Calculated properties

DFT (PBE) predicts that tantalum pentoxide (space group Pbam) has a calculated widest gap near the Fermi level of 3.049 eV and a calculated gap between filled and empty levels of 3.049 eV. Experiment gives Ta2O5 (phase not stated) a band gap of 4.0 eV.
DFT (PBE) gives NiAs-type chromium(II) selenide (space group P6₃/mmc) (remark: not the ground state) a net magnetic moment of 1.90 μB/atom.
DFT (PBEsol) gives the (10-10) surface of ScHf2C3 (space group P-3m1) (5.7 Å film) a density of states within about 0.2 eV of the Fermi level of 0.769 states/eV per atom.
DFT (PBE) predicts that a neutral nitrogen-site vacancy (V_N) (next to 3 Hf and 3 Zr) in HfZr₂N₃ (space group P3̄m1) (24 atoms per supercell) has a density of states within about 0.4 eV of the Fermi level of 0.340 states/eV per atom.
PET-OMat-S (machine-learned potential) gives lead on the lithium site (Pb_Li) in lithium hydride (space group R3̄m) (-2.4% (111) epitaxial strain, dopant fraction 1/16) a substitution energy of 4.60 eV.
PET-OMat-S (machine-learned potential) gives the (0001) facet of low quartz (silica) (t_film = 5.5 Å) a surface energy of 2.23 J/m2. When SiO2 (quartz, P3121) is measured, the mean surface energy is 0.78 J/m² (powder).
MACE-MPA-0 (machine-learned potential) predicts that ferric oxide (space group R3̄c) has a volume of 10.9 Å³/atom. Experimentally, it has a volume of 10.09 Å³/atom (diffraction).
DFT (PBE) gives the (10-10) surface of hcp Al (space group P63/mmc) (9.9 Å film) a density of states within about 0.4 eV of the Fermi level of 0.471 states/eV per atom.
DFT (PBEsol) gives a neutral O vacancy (site 2 of 3) in P2O5 (space group Fdd2) (42-atom cell) a mean outward shift of the defect site's first shell of neighbours of -0.217 Å and a largest shift of a host atom of 0.292 Å.
PBEsol+D3(BJ) predicts that zinc silicon nitride (space group R3m) has a calculated band gap of 0.66 eV.
DFT (PBEsol) predicts that La2Co2O3Se2 (space group I4/mmm) (remark: not the ground state) has a net magnetic moment of 0.63 μB/atom.
DFT (PBEsol) predicts that a neutral Be vacancy in BeTa2 (space group I4/mcm) (24-atom cell) has a density of states within about 0.4 eV of the Fermi level of 0.793 states/eV per atom.